According to GGA-PBE, Bi2Ge3O9 [P63/m] has a stiffness matrix element C33 of 60.2 GPa, a stiffness matrix element C44 of 24.3 GPa and a stiffness matrix element C66 of 37.3 GPa.
At the PBE0 level, cobalt triphosphide (CoP₃) [Im3̄] shows a stiffness matrix element C33 of 354 GPa, a stiffness matrix element C44 of 130 GPa and a stiffness matrix element C66 of 130 GPa.
At the r²SCAN level, rock-salt AgCl [Fm-3m] shows a stiffness matrix element C33 of 71.1 GPa, a stiffness matrix element C44 of 5.7 GPa and a stiffness matrix element C66 of 5.7 GPa. In the lab, it shows a C44 of 6.25 GPa (NaCl structure, single crystal, 298 K).
According to revPBE, gadolinium hexaboride (GdB₆) [Pm3̄m] has a stiffness matrix element C33 of 448 GPa, a stiffness matrix element C44 of 49.8 GPa and a stiffness matrix element C66 of 49.8 GPa. In the lab, it shows a C44 of 42 GPa (single crystal, 200 K, ultrasonic).
At the vdW-DF-cx level, paraelectric cesium dihydrogen phosphate shows a stiffness matrix element C33 of 36.8 GPa, a stiffness matrix element C44 of 10.5 GPa and a stiffness matrix element C66 of 8.5 GPa.
At the r²SCAN+D4 level, spinel Sn3N4 [Fd-3m] shows a stiffness matrix element C33 of 288 GPa, a stiffness matrix element C44 of 143 GPa and a stiffness matrix element C66 of 143 GPa.
According to GGA-PBEsol, alpha-AgGaO2 [R-3m] has a stiffness matrix element C33 of 438 GPa, a stiffness matrix element C44 of 16.2 GPa and a stiffness matrix element C66 of 77.7 GPa.
According to r²SCAN+D3, ε-cobalt monosilicide has a stiffness matrix element C33 of 440 GPa, a stiffness matrix element C44 of 141 GPa and a stiffness matrix element C66 of 141 GPa. In experiments on CoSi (P213), the C44 is 118.5 GPa (single crystal, 6.5 K, sound velocities).
At the LDA level, fluorite cadmium fluoride shows a stiffness matrix element C33 of 205 GPa, a stiffness matrix element C44 of 25.4 GPa and a stiffness matrix element C66 of 25.4 GPa. In experiments on it, the C44 is 21.75 GPa.
At the r²SCAN level, reedmergnerite (NaSi₃BO₈) shows a stiffness matrix element C33 of 122 GPa, a stiffness matrix element C44 of 61.0 GPa and a stiffness matrix element C66 of 40.1 GPa.
According to LDA, cadmium orthosilicate (Cd₂SiO₄) [Fddd] has a stiffness matrix element C33 of 307 GPa, a stiffness matrix element C44 of 22.8 GPa and a stiffness matrix element C66 of 43.0 GPa.
At the OFR2 level, rock-salt sodium bromide shows a stiffness matrix element C33 of 53.3 GPa, a stiffness matrix element C44 of 11.0 GPa and a stiffness matrix element C66 of 11.0 GPa. When it is measured, the C44 is 9.7 GPa (rock-salt, single crystal, 293 K).
At the vdW-DF-cx level, Sn₃Ce [Pm3̄m] shows a stiffness matrix element C33 of 101 GPa, a stiffness matrix element C44 of 44.7 GPa and a stiffness matrix element C66 of 44.7 GPa.
At the HSEsol level, half-Heusler PdErSb shows a stiffness matrix element C33 of 172 GPa, a stiffness matrix element C44 of 59.8 GPa and a stiffness matrix element C66 of 59.8 GPa.
At the MS2 level, orthorhombic lead hafnate [Pbam] shows a stiffness matrix element C33 of 265 GPa, a stiffness matrix element C44 of 73.8 GPa and a stiffness matrix element C66 of 87.3 GPa.
According to revTPSS, wolframite-type zinc tungstate has a stiffness matrix element C33 of 282 GPa, a stiffness matrix element C44 of 66.0 GPa and a stiffness matrix element C66 of 30.1 GPa.
At the vdW-DF3-opt2 level, cesium tetrachlorocuprate (Cs₂CuCl₄) [Pnma] shows a stiffness matrix element C33 of 28.7 GPa, a stiffness matrix element C44 of 2.0 GPa and a stiffness matrix element C66 of 4.5 GPa.
According to r²SCAN+D4, inyoite (CaB₃O₃(OH)₅·4H₂O) has a stiffness matrix element C33 of 55.0 GPa, a stiffness matrix element C44 of 21.7 GPa and a stiffness matrix element C66 of 14.2 GPa.
At the vdW-DF3-opt2 level, cerium monosulfide (CeS) [Fm3̄m] shows a stiffness matrix element C33 of 259 GPa, a stiffness matrix element C44 of 29.2 GPa and a stiffness matrix element C66 of 29.2 GPa.
At the BEEF-vdW level, zirconium dodecaboride (ZrB₁₂) [Fm3̄m] shows a stiffness matrix element C33 of 436 GPa, a stiffness matrix element C44 of 255 GPa and a stiffness matrix element C66 of 255 GPa. Experimentally, it has a C44 of 265 GPa (low-temperature measurement).
According to GGA-PBEsol, barium manganese fluoride (BaMnF₄) [Cmc2₁] has a stiffness matrix element C33 of 67.4 GPa, a stiffness matrix element C44 of 19.1 GPa and a stiffness matrix element C66 of 21.6 GPa.
At the revPBE+D3 level, beryllium aluminate (BeAl₂O₄) [Pnma] shows a stiffness matrix element C33 of 503 GPa, a stiffness matrix element C44 of 142 GPa and a stiffness matrix element C66 of 143 GPa.
At the vdW-DF3-opt2 level, rock-salt cesium hydride shows a stiffness matrix element C33 of 28.4 GPa, a stiffness matrix element C44 of 4.9 GPa and a stiffness matrix element C66 of 4.9 GPa.
According to vdW-DF2, rhenium tetraboride (ReB₄) [P6₃/mmc] has a stiffness matrix element C33 of 914 GPa, a stiffness matrix element C44 of 131 GPa and a stiffness matrix element C66 of 211 GPa.
According to GGA-PBEsol, rock-salt lithium chloride [Fm3̄m] has a stiffness matrix element C33 of 63.6 GPa, a stiffness matrix element C44 of 25.5 GPa and a stiffness matrix element C66 of 25.5 GPa. When it is measured, the C44 is 24.95 GPa (single crystal, 295 K).
At the RPBE level, chromium arsenide (CrAs) [Pnma] shows a stiffness matrix element C33 of 132 GPa, a stiffness matrix element C44 of 45.8 GPa and a stiffness matrix element C66 of 93.5 GPa.
According to RPBE, C14 TiCr2 [P63/mmc] has a stiffness matrix element C33 of 281 GPa, a stiffness matrix element C44 of 57.5 GPa and a stiffness matrix element C66 of 85.2 GPa.
According to LDA, spinel zinc gallate [Fd3̄m] has a stiffness matrix element C33 of 282 GPa, a stiffness matrix element C44 of 118 GPa and a stiffness matrix element C66 of 118 GPa.
At the LDA level, YIG (Y₃Fe₅O₁₂) [Ia3̄d] shows a stiffness matrix element C33 of 270 GPa, a stiffness matrix element C44 of 70.9 GPa and a stiffness matrix element C66 of 70.9 GPa. In experiments on it, the C44 is 76.6 GPa (298 K, ultrasonic velocities).
According to GGA-PBEsol, rock-salt CsF [Fm-3m] has a stiffness matrix element C33 of 48.5 GPa, a stiffness matrix element C44 of 7.7 GPa and a stiffness matrix element C66 of 7.7 GPa. Experiment gives it a C44 of 7.03 GPa (NaCl structure).
According to OFR2, wurtzite silver iodide has a stiffness matrix element C33 of 48.3 GPa, a stiffness matrix element C44 of 4.1 GPa and a stiffness matrix element C66 of 4.5 GPa. In experiments on AgI (P63mc), the C33 is 35.4 GPa (wurtzite, 298 K), the C44 is 3.7 GPa (wurtzite, 298 K) and the C66 is 3.99 GPa (wurtzite, 298 K).
At the RPBE level, rock-salt hafnium nitride [Fm3̄m] shows a stiffness matrix element C33 of 538 GPa, a stiffness matrix element C44 of 110 GPa and a stiffness matrix element C66 of 110 GPa. When it is measured, the C44 is 150 GPa (295 K, neutron scattering).